Calculated properties

compound	symmetry	method	result	expt.
Mo2V	P-3m1, no. 164	r2SCAN	shear modulus 100 GPa; Young's modulus 265 GPa	-
InAu6Y2(0 0 1)	I4/mmm, no. 139	r2SCAN	surface energy 0.8 J/m2	-
WAlO4	C2/m, no. 12	r2SCAN+U+rVV10	volume 10 Å³/atom	volume = 9.78 Å³/atom (diffraction)
CuAgAsP3	P21/c	perturbation theory (r2SCAN)	electronic permittivity, as AMSET was given it 15.1	-